Relaxed structures from a DFT study of Fe on Zr's site in ZrO2 (P21/c)

They can include metastable forms, forms that only their symmetry keeps from distorting, and reference structures, such as a clean host or a free molecule. Many lattices were held, and may come from another functional.

A supercell with the defect (1 Fe, 48 O and 23 Zr atoms, charge -1, net moment 5 μB), relaxed in r2SCAN:
72
Lattice="6.0116 -5.229 -5.2649 6.0116 5.229 -5.2649 9.4467 0 5.2437" pbc="T T T"
Fe 13.039 0.21 -8.949
O 11.368 1.313 -8.031
O 11.824 -1.372 -7.766
O 8.526 0.884 -7.077
O 13.685 0.858 -7.09
Zr 10.283 -0.22 -6.815
Zr 15.402 -0.22 -6.812
Zr 7.337 -2.861 -6.359
Zr 7.342 2.418 -6.361
O 9.067 -1.746 -6.071
O 14.233 -1.749 -6.087
O 9.086 3.484 -6.086
O 10.924 1.266 -5.396
O 16.073 1.271 -5.395
O 16.56 -1.266 -5.158
O 11.397 -1.276 -5.148
O 6.253 -1.249 -5.149
O 6.268 4.028 -5.125
O 13.254 1.729 -4.47
O 8.052 -3.526 -4.443
O 8.099 1.744 -4.446
Zr 9.788 -2.417 -4.173
Zr 14.989 -2.396 -4.174
Zr 14.976 2.841 -4.174
Zr 9.823 2.852 -4.165
Zr 12.059 0.217 -3.754
Zr 6.911 0.226 -3.745
Zr 17.216 0.228 -3.745
O 8.639 -0.876 -3.453
O 13.796 -0.877 -3.462
O 18.931 -0.884 -3.458
O 8.64 4.356 -3.453
O 10.489 -3.887 -2.763
O 5.346 1.336 -2.758
O 10.494 1.347 -2.765
O 15.639 1.351 -2.765
O 5.837 -1.359 -2.525
O 10.967 -1.348 -2.526
O 16.116 -1.349 -2.528
O 10.978 3.884 -2.527
O 12.816 -4.353 -1.833
O 2.533 0.871 -1.826
O 7.67 0.872 -1.819
O 12.827 0.887 -1.841
Zr 4.258 -0.229 -1.54
Zr 9.402 -0.22 -1.538
Zr 14.552 -0.221 -1.538
Zr 6.488 -2.865 -1.143
Zr 11.641 -2.834 -1.118
Zr 6.478 2.4 -1.115
Zr 11.657 2.403 -1.112
O 8.221 -1.747 -0.835
O 13.35 -1.716 -0.831
O 13.383 3.511 -0.826
O 15.147 -3.877 -0.222
O 4.91 1.266 -0.126
O 10.081 1.274 -0.142
O 15.22 1.291 -0.139
O 5.399 -1.27 0.106
O 10.542 -1.266 0.104
O 12.39 -3.491 0.8
O 7.245 1.738 0.812
O 12.421 1.744 0.79
Zr 14.167 -2.446 1.082
Zr 14.171 2.887 1.089
Zr 6.06 0.22 1.517
Zr 11.247 0.222 1.498
O 7.787 -0.876 1.804
O 12.957 -0.893 1.795
O 9.659 1.335 2.471
O 10.124 -1.342 2.734
Zr 8.569 -0.194 3.742

A supercell with the defect (1 Fe, 48 O and 23 Zr atoms, charge -1, net moment 5 μB), relaxed in HSE06:
72
Lattice="6.0068 -5.2037 -5.2576 6.0068 5.2037 -5.2576 9.4308 0 5.2269" pbc="T T T"
Fe 13.029 0.199 -8.918
O 11.371 1.299 -8.029
O 11.802 -1.368 -7.749
O 8.531 0.9 -7.087
O 13.689 0.874 -7.099
Zr 10.267 -0.222 -6.808
Zr 15.387 -0.223 -6.807
Zr 7.33 -2.85 -6.349
Zr 7.338 2.406 -6.349
O 14.202 -1.72 -6.06
O 9.064 3.486 -6.058
O 9.043 -1.719 -6.045
O 10.922 1.259 -5.398
O 16.063 1.266 -5.396
O 16.533 -1.264 -5.153
O 11.373 -1.276 -5.138
O 6.237 -1.241 -5.139
O 6.253 4.012 -5.112
O 8.05 -3.531 -4.459
O 8.104 1.712 -4.463
O 13.25 1.697 -4.488
Zr 9.769 -2.411 -4.172
Zr 14.968 -2.386 -4.176
Zr 9.81 2.834 -4.164
Zr 14.953 2.825 -4.176
Zr 12.046 0.212 -3.751
Zr 6.906 0.224 -3.738
Zr 17.198 0.226 -3.745
O 8.614 -0.895 -3.43
O 13.763 -0.898 -3.441
O 18.894 -0.901 -3.442
O 8.624 4.307 -3.427
O 10.482 -3.874 -2.767
O 5.348 1.325 -2.758
O 10.489 1.335 -2.771
O 15.628 1.34 -2.772
O 5.821 -1.353 -2.519
O 10.943 -1.341 -2.522
O 16.086 -1.342 -2.53
O 10.959 3.864 -2.523
O 12.809 -4.311 -1.858
O 12.824 0.903 -1.866
O 2.542 0.885 -1.843
O 7.674 0.889 -1.84
Zr 4.248 -0.231 -1.542
Zr 9.386 -0.22 -1.543
Zr 14.529 -0.22 -1.546
Zr 6.483 -2.852 -1.142
Zr 11.628 -2.82 -1.118
Zr 6.472 2.385 -1.111
Zr 11.646 2.389 -1.114
O 8.195 -1.719 -0.816
O 13.314 -1.683 -0.815
O 13.351 3.515 -0.81
O 15.119 -3.842 -0.253
O 10.076 1.268 -0.154
O 15.206 1.291 -0.152
O 4.91 1.259 -0.131
O 5.382 -1.269 0.107
O 10.517 -1.264 0.103
O 12.385 -3.497 0.771
O 7.248 1.704 0.785
O 12.416 1.713 0.762
Zr 14.144 -2.436 1.065
Zr 14.147 2.872 1.076
Zr 6.051 0.216 1.513
Zr 11.233 0.217 1.491
O 7.761 -0.894 1.817
O 12.923 -0.912 1.805
O 9.654 1.324 2.451
O 10.098 -1.335 2.727
Zr 8.549 -0.192 3.726

A supercell with the defect (1 Fe, 48 O and 23 Zr atoms, charge -1, net moment 5 μB), relaxed in PBEsol:
72
Lattice="5.9911 -5.2155 -5.237 5.9911 5.2155 -5.237 9.3928 0 5.191" pbc="T T T"
Fe 12.985 0.231 -8.931
O 11.307 1.316 -7.975
O 11.777 -1.377 -7.736
O 13.616 0.837 -7.044
O 8.485 0.861 -7.023
Zr 10.25 -0.225 -6.787
Zr 15.337 -0.225 -6.791
Zr 7.308 -2.857 -6.324
Zr 7.308 2.402 -6.324
O 9.042 -1.758 -6.06
O 14.181 -1.766 -6.086
O 9.057 3.456 -6.075
O 10.87 1.26 -5.361
O 15.994 1.264 -5.373
O 16.492 -1.262 -5.158
O 6.24 -1.252 -5.131
O 11.359 -1.27 -5.138
O 6.251 4.001 -5.112
O 8.023 -3.492 -4.407
O 13.188 1.744 -4.441
O 8.057 1.755 -4.41
Zr 9.761 -2.4 -4.159
Zr 14.926 -2.385 -4.169
Zr 9.784 2.849 -4.153
Zr 14.916 2.838 -4.171
Zr 6.877 0.227 -3.726
Zr 12.001 0.223 -3.743
Zr 17.132 0.231 -3.744
O 8.613 -0.856 -3.459
O 13.744 -0.855 -3.478
O 18.849 -0.866 -3.484
O 8.608 4.365 -3.465
O 15.558 1.35 -2.759
O 10.436 -3.875 -2.75
O 5.314 1.33 -2.738
O 10.439 1.347 -2.75
O 5.82 -1.358 -2.524
O 10.927 -1.347 -2.534
O 16.05 -1.349 -2.545
O 10.931 3.873 -2.535
O 12.75 -4.364 -1.819
O 7.625 0.85 -1.801
O 2.515 0.85 -1.799
O 12.756 0.861 -1.827
Zr 14.488 -0.229 -1.552
Zr 4.244 -0.236 -1.537
Zr 9.363 -0.226 -1.543
Zr 6.45 -2.864 -1.14
Zr 11.58 -2.836 -1.126
Zr 6.441 2.387 -1.117
Zr 11.592 2.39 -1.12
O 8.19 -1.762 -0.858
O 13.302 -1.742 -0.866
O 13.325 3.479 -0.861
O 15.086 -3.892 -0.214
O 15.136 1.276 -0.152
O 4.879 1.26 -0.123
O 10.02 1.266 -0.143
O 5.378 -1.265 0.088
O 10.5 -1.262 0.077
O 12.319 -3.464 0.792
O 7.197 1.753 0.815
O 12.346 1.756 0.782
Zr 14.099 -2.435 1.053
Zr 14.101 2.879 1.058
Zr 6.021 0.223 1.5
Zr 11.181 0.225 1.474
O 12.899 -0.874 1.742
O 7.755 -0.856 1.762
O 9.597 1.334 2.454
O 10.077 -1.342 2.687
Zr 8.526 -0.206 3.7
